Computed values

Compound & Symmetry & System & measured & Functional & Remark & Mean atomic volume [Å³ per atom] \\
\hline
Se & Pmma & - & Se (P21/c): volume 30.13 Å³/atom (diffraction) & PBEsol & - & 21.8 \\
AgAlSSe & R3m, No. 160 & -3% biaxial strain in the (0001) plane & - & PBE & - & 23.4 \\
ordered Sc0.6In0.4N & I4/mmm, No. 139 & -3% biaxial strain in the (001) plane & - & revTPSS & - & 11.6 \\
FePtAuNi & Pmmm, No. 47 & - & - & SevenNet-0 (machine-learned potential) & not the ground state & 14.2 \\
Zr5Al2C3 & R-3m, No. 166 & - & - & PBEsol & - & 16.2 \\
TiNbN2 & P2/m, No. 10 & +1.6% biaxial strain in the (001) plane & - & PET-OMat-S (machine-learned potential) & - & 10.5 \\
NbWAs2P2 & Cm, No. 8 & +3% uniaxial strain along [001] & - & PET-OMat-S (machine-learned potential) & - & 17.1 \\
Ba2RuPbO6 & P4/mmm, No. 123 & - & - & vdW-DF-C09 & - & 14.8 \\
MgSiO3 & Ibam & - & MgSiO3 (Pbca): volume 10.41 Å³/atom (diffraction) & MACE-MPA-0+D3(BJ) (machine-learned potential) & - & 14.2 \\
CoAl2 & Cmmm, No. 65 & - & - & MACE-MPA-0 (machine-learned potential) & - & 12.9 \\
4H-SiC & P63mc & at 9 GPa & SiC (R3m) at ambient pressure: volume 10.35 Å³/atom (diffraction) & PET-OMat-S (machine-learned potential) & - & 10.1 \\
MoP (molybdenum phosphide) & P-6m2, No. 187 & - & volume 14.35 Å³/atom (diffraction) & vdW-DF-cx & - & 14.3 \\
orthorhombic germanium selenide & - & - & volume 22.91 Å³/atom (diffraction) & rev-vdW-DF2 & - & 23.6 \\
B1 lead sulfide & - & +3.6% uniaxial strain along [111] & unstrained PbS (Fm-3m): volume 26.06 Å³/atom (250 K, diffraction) & SCAN & - & 26.7 \\
PtPdGeSi & P2_1/m, No. 11 & +1% biaxial strain in the (100) plane & - & TPSS & - & 15.8 \\
Mg2TiSiO6 & R3, No. 146 & - & - & PBE & - & 9.8 \\